Nb₂ScO₆ (P4₂/mnm, no. 136) / DFT (r2SCAN) / volume: 11.9 Å³/atom
MgGeO₃ ilmenite / r2SCAN+rVV10 / volume: 9.6 Å³/atom; vs experimental value: volume = 9.67 Å³/atom (diffraction)
Bi₃Th₄ (I4̄3d, no. 220) / r2SCAN+rVV10 / volume: 32.5 Å³/atom
LaTiNbO6 (P312) / DFT (r2SCAN) / volume: 13.5 Å³/atom
CdAg₂GeTe₃Se (Cm, no. 8) / r2SCAN+rVV10 / volume: 30.1 Å³/atom
Cr₂Ba₂CsF₁₁ (I4/mmm, no. 139) / r2SCAN+U / volume: 17.2 Å³/atom; vs experimental value: volume = 17.24 Å³/atom (293 K, diffraction)
Cu3O2 (R-3m) / DFT (r2SCAN) / volume: 12.6 Å³/atom
SiTe (Cmc2₁, no. 36) / r2SCAN+rVV10 / volume: 28.7 Å³/atom